First-principles data

1. 2H delafossite copper gallium oxide, uniaxial [0001] strain of +2%, laterally clamped: LDA (VWN) calculated E$_{g}$^dir 1.469 eV; vs experiment: unstrained CuGaO2 (Pna21): band gap 1.47 eV (powder, diffuse reflectance absorption edge)
2. H6 Mg1 Sn1 (space group No. 148): DFT-HSE06 calculated E$_{g}$^dir 1.946 eV, arithmetic mean of the Voigt and Reuss shear moduli 23.53 GPa, Young's modulus (Voigt–Reuss–Hill average) 49.20 GPa, C$_{11}$ 41.92 GPa, C$_{12}$ -8.70 GPa, C$_{13}$ 12.06 GPa
3. Ge1 La1 Nb1 O6 (space group No. 163): WC calculated E$_{g}$^dir 3.135 eV
4. Ag2 Hg1 Se3 Si1 Te1 (space group No. 8): HSE12s calculated E$_{g}$^dir 0.966 eV
5. C1 N2 O1 S2 (space group No. 19): HSE06+D3(BJ) calculated E$_{g}$^dir 3.519 eV, median optical transition energy 8.320 eV
6. CH$_{3}$N$_{3}$O$_{2}$S (space group No. 2): HSE06+D3(BJ) calculated E$_{g}$^dir 5.904 eV
7. Cd3ZnS3Te (space group P3m1), at 1 GPa: r²SCAN0 calculated E$_{g}$^dir 1.565 eV
8. In1 S1 Sb1 (space group No. 12): HSE06+D3(BJ) calculated E$_{g}$^dir 1.611 eV, directional harmonic mean hole mass ⟨1/m$_{h}$*⟩⁻¹ 0.437 m_e
9. H1 Na1 O1 (space group No. 129): HSE06+D3 calculated E$_{g}$^dir 5.211 eV, median optical transition energy 13.09 eV
10. Br2 Ca1 I2 Rb2 (space group No. 139), at the lattice parameters of Rb$_{2}$CaCl$_{2}$I$_{2}$: DFT-HSE06 calculated E$_{g}$^dir 5.231 eV
11. stannite Cu$_{2}$CdGeTe$_{4}$: DFT-r2SCAN calculated E$_{g}$^dir 0.160 eV
12. C$_{3}$H$_{6}$S (space group No. 14): DD-r²SCANH calculated E$_{g}$^dir 4.592 eV
13. IGZO (space group No. 160), +1.5% (10$\bar{1}$0) biaxial strain: DFT-HSE06 calculated E$_{g}$^dir 2.860 eV, strain energy per atom 4.112 meV/atom, direction-averaged in-plane stress σ$_{ip}$ (positive for tension) 3.820 GPa; vs experiment: unstrained InGaZnO4 (R-3m): band gap 3.27 eV (powder, optical gap)
14. 3R-YCuO$_{2}$, -2.4% (10$\bar{1}$0) biaxial strain: DFT (LDA) calculated E$_{g}$^dir 2.662 eV
15. MgZnPbTiO6 (space group R3), on the lattice of MgZnPbMnO6: DFT-HSE06 calculated E$_{g}$^dir 3.594 eV
16. Be1 Cu4 Ge2 Se6 Te2 Zn1 (space group No. 6), -0.8% (001) biaxial strain: DFT-HSE06 calculated E$_{g}$^dir 0.508 eV
17. La1 Na2 S4 Y1 (space group No. 10): DFT-HSE06 calculated E$_{g}$^dir 3.356 eV
18. C$_{14}$H$_{12}$F$_{4}$Br$_{2}$N$_{2}$ (space group No. 14): HSE06+D3 calculated E$_{g}$^dir 4.655 eV
19. Sb4 Si1 Te7 (space group No. 164), biaxially strained by +2.4% in the (0001) plane, cell otherwise fixed: DFT-HSE06 calculated E$_{g}$^dir 0.579 eV
20. ordered Sr$_{0.5}$Ca$_{0.5}$Te$_{2}$ (space group No. 125): GW (G0W0@r²SCAN) calculated E$_{g}$^dir 2.141 eV, median optical transition energy 4.905 eV
21. TlGaF6 (space group R-3), -1.5% biaxial strain in the (0001) plane: optB88-vdW calculated E$_{g}$^dir 2.931 eV
22. I2 S2 Zr1 (space group No. 2): DFT (LDA) calculated E$_{g}$^dir 1.208 eV
23. barium hexafluoronickelate(IV) (space group No. 166): SCAN0 calculated E$_{g}$^dir 4.948 eV
24. Fe1 H6 Yb2 (space group No. 225): DFT-r2SCAN (remark: 4f levels left out) calculated E$_{g}$^dir 2.119 eV
25. Cd1 Cl2 Ge2 O2 (space group No. 12): DFT (LDA) calculated E$_{g}$^dir 2.204 eV
26. lead pyrotantalate (space group No. 12): M05-2X calculated E$_{g}$^dir 7.152 eV
27. silicon tetrafluoride (space group No. 15), at the lattice parameters of GeF$_{4}$: r²SCANh calculated E$_{g}$^dir 10.04 eV
28. SO3 (space group Ama2): MN12-SX calculated E$_{g}$^dir 7.534 eV
29. C20H16Br2 (space group P-1), at 4.5 GPa: vdW-DF3-opt1 calculated E$_{g}$^dir 3.118 eV
30. In1 S3 Si1 (space group No. 162): r²SCAN+D3(BJ) calculated E$_{g}$^dir 2.397 eV
31. ordered PbHgS$_{0.5}$Se$_{1.5}$ (space group No. 156): WC calculated E$_{g}$^dir 0.412 eV
32. La2GeCl2 (space group R-3m), +2.4% biaxial strain in the (0001) plane: PBEsol+D3(BJ) calculated E$_{g}$^dir 0.607 eV